Simulation summary

double perovskite Ba2CoWO6, +1.5% equibiaxial strain in (001) / GGA-PBEsol / net spin moment: 0.30 μB/atom [measured: unstrained Ba2CoWO6 (Fm-3m): saturation moment per atom = 0.21 μB (in a saturating field, 1.6 K, pulsed-field magnetization)]
KScHf2O6 in Amm2, orthorhombic, external pressure of 10 GPa / AM05 / reciprocal of the direction-averaged inverse hole effective mass: 1.701 mₑ
SnGe in P3m1, trigonal / rSCAN / V/N: 23.6 Å³ per atom
Pb4SSeTe2, two-dimensional (2D) nanosheet / rev-vdW-DF2 (remark: doubtful) / CBM effective mass: 0.83 mₑ
ScInN2 in Imma / GGA-PBE / theoretical density: 6.348 g/cm³ / average nearest-neighbor distance: 2.278 angstrom / a-axis length: 6.557 angstrom / b lattice parameter: 9.202 angstrom / c lattice constant: 6.513 angstrom
Ge2Si3 in R-3m, rhombohedral / GFN1-xTB (tight binding) / lowest zone-center optical phonon frequency (negative if imaginary): 51.21 cm^-1
BaCaTi2O6 in Imm2, orthorhombic / GGA-PBEsol / lowest zone-center optical phonon frequency (negative if imaginary): -102.3 cm^-1 / ε_∞ (isotropic average): 5.897 / isotropically averaged refractive index n(λ → ∞): 2.428
NaPb3 in P4/mmm, tetragonal, -2.25% equibiaxial strain in (110) / WC (remark: doubtful) / density of states within about 0.2 eV of the Fermi energy: 0.517 states/eV per atom / mean magnitude of the group velocity on the Fermi surface: 5.394 10⁵ m/s
GaAlSb2 in Cm, monoclinic / r²SCAN / formation energy from the elements: -0.23 eV/atom
full-Heusler MnNi2Al / LDA / density of states within about 0.2 eV of the Fermi energy: 0.736 states/eV per atom / mean magnitude of the group velocity on the Fermi surface: 3.716 10⁵ m/s / spin polarization near the Fermi level: -33.71 % / largest on-site spin moment: 2.994 μB
NaCrSe2 in C2/m, at 2 GPa / PET-OMat-S (machine-learned potential) (remark: not the ground state) / V/N: 20.3 Å³ per atom [measured: NaCrSe2 (R-3m) at ambient pressure: volume = 20.34 Å³/atom (4 K, diffraction)]
GeCrTe3, two-dimensional (2D) nanosheet, under an in-plane biaxial strain of +3.2% / GGA-PBEsol / net spin moment: 0.60 μB/atom